First-principles data

| Crystal | Symmetry | System | experiment | Method | Remark | Result |
|---|---|---|---|---|---|---|
| YbMn$_2$Sb$_2$ | No. 164 | - | - | r2SCAN | without LO-TO splitting | maximum zone-center phonon frequency (no LO-TO splitting) 199 cm-1 |
| FeSi-type RuSi | P213 | -1.5% uniaxial strain along [001] | unstrained RuSi (P213): band gap = 0.26 eV (electrical transport) | HISS | - | calculated smallest direct gap 1.191 eV; energy relative to the unstrained structure 2.460 meV atom⁻¹; σ$_{uniaxial}$ (tensile > 0) -4.288 GPa |
| B$_3$N$_2$As | No. 156 | - | - | r2SCAN | - | minimum optical phonon frequency ω$_{min}$ at the Γ point (imaginary modes negative) 195.2 cm-1 |
| Sr$_2$Au$_2$Sn | No. 12 | - | - | r2SCAN+D3(BJ) | - | average DOS within approximately ±0.4 eV of the Fermi level 0.291 states/eV per atom |
| B$_3$P$_2$Sb | No. 44 | under uniaxial strain of +1.2% in the [100] direction | - | PBEsol | - | first-shell B bond distance (max.) 2.203 Å; mean transverse normal strain -0.156 % |
| B$_4$PAsSb$_2$ | No. 25 | - | - | PBEsol | without LO-TO splitting | maximum zone-center phonon frequency (no LO-TO splitting) 699 cm-1 |
| Pd$_2$Ga$_3$ | No. 164 | - | - | PET-OMat-S (machine-learned potential) | - | second-order elastic constant C$_{44}$ 24.89 GPa; Hill-averaged Poisson ratio 0.364; longitudinal wave velocity of the polycrystalline aggregate 4.079 km/s; aggregate shear-wave velocity V$_S$ 1.887 km/s; Debye temperature from elastic constants 246.1 K |
| LiRuF$_6$ | No. 149 | under biaxial strain of +3% in the (11-20) plane | - | PBEsol | - | minimum optical phonon frequency ω$_{min}$ at the Γ point (imaginary modes negative) 104.1 cm-1 |